open-framework silicon (Si24); GGA-PBEsol; unit cell dimension a: 3.825 Å; b: 10.70 Å; cell parameter along the c axis: 12.65 Å; density ρ: 2.163 g/cm³; average nearest-neighbor distance ⟨d$_{NN}$⟩: 2.339 Å; smallest separation between two non-hydrogen atoms: 2.335 Å; vs measured: a = 3.818, b = 10.692, c = 12.637 Å (powder X-ray diffraction, on the paper's own axes), density 2.163 g/cm³ (Si24)
orthorhombic ordered CdSe$_{0.5}$S$_{0.25}$Te$_{0.25}$ (Pmm2); PET-MAD-S 1.6 (machine-learned potential); formation energy: -0.72 eV/atom
rhombohedral GaAl$_5$N$_6$ (R3), neutral H at an interstitial site (H$_{i}$), 48-atom cell, μ$_i$ = μ$_i$(pure element); GGA-PBE; formation enthalpy: 3.21 eV
orthorhombic ordered Sn$_{0.5}$Si$_{0.5}$O$_2$ (C222$_1$), Cl substituting for O (ClO) (site 2 of 2), 6.25% Cl-doped; GGA-PBEsol; unit cell dimension a: 7.494 Å; b: 7.390 Å; cell parameter along the c axis: 7.878 Å; average distance from the dopant atom to the nearest neighboring atom: 2.095 Å; change in cell volume per atom: 11.63 %
LuTe (P63/mmc), (11-20) surface, 10.0 Å film; GGA-PBEsol; D(E) averaged from about 0.2 eV below to about 0.2 eV above E$_F$: 0.639 states/eV per atom
tetragonal ordered Hg$_{0.5}$Zn$_{0.25}$Cd$_{0.25}$Te (I-42m); r²SCAN; hole effective mass (harmonic mean over directions): 0.083 m0; ΔE$_{mix}$ vs. P-4m2 HgZnTe$_2$ and P-4m2 HgCdTe$_2$: -1.799 meV atom⁻¹
GdRuPdSi2 (I-4m2), neutral Si-on-Pd antisite, 25-atom cell; GGA-PBE; average nearest-neighbor outward relaxation at the defect site: 0.029 Å; largest displacement magnitude among host-lattice atoms: 0.055 Å
trigonal Pt$_3$Se$_4$Te$_2$ (P3m1); rev-vdW-DF2; unit cell dimension a: 3.892 Å; cell parameter along the c axis: 15.04 Å
In (I4/mmm), (100) surface, 8.4 Å film; GGA-PBEsol; average nearest-neighbor distance ⟨d$_{NN}$⟩: 3.218 Å; film thickness t from the outermost nuclear positions: 6.430 Å
stishovite (SiO2) (P42/mnm), (101) surface, 4.5 Å film; HSE06@PBE; calculated energy gap: 7.15 eV; vs measured: bulk SiO2 (P42/mnm): optical gap 8.75 eV (single crystal, 290 K, optical absorption threshold)
cubic tungsten (W) (Im-3m), (1 1 0) slab, 6.7 Å thick; GGA-PBEsol; surface formation energy: 3.68 J/m^2; vs measured: W (Im-3m): mean surface energy 2.8 J/m² (solid-vapor surface)
Ge2STe (R3m), neutral S vacancy, 28-atom cell, from the pure elements; rev-vdW-DF2; formation enthalpy: 2.45 eV
monoclinic ordered Sc$_{0.75}$Al$_{0.25}$N (C2/m), neutral Sc monovacancy (VSc) (site 1 of 2), supercell of 32 atoms; GGA-PBE (remark: doubtful); total spin moment m$_s$ of the cell: 0.378 μB; maximum site-projected spin moment: 0.072 μB
monoclinic ordered Sn$_{0.5}$Si$_{2.5}$N$_4$ (Pm), O substituting for N (ON) (site 6 of 8), sublattice concentration 1/16; vdW-DF (remark: doubtful: the moment doesn't fit the electron count, so bands are partly filled on this k-mesh); total spin moment m$_s$ of the cell: 0.833 μB; maximum site-projected spin moment: 0.170 μB
trigonal Ge$_3$Si$_2$C (P3m1); LDA; D(E) averaged from about 0.4 eV below to about 0.4 eV above E$_F$: 0.138 states/eV per atom
GeSiC2 (R3m), (11-20) surface, 6.3 Å film, hydrogen-capped; GGA-PBEsol; conduction band minimum below the vacuum level: 2.40 eV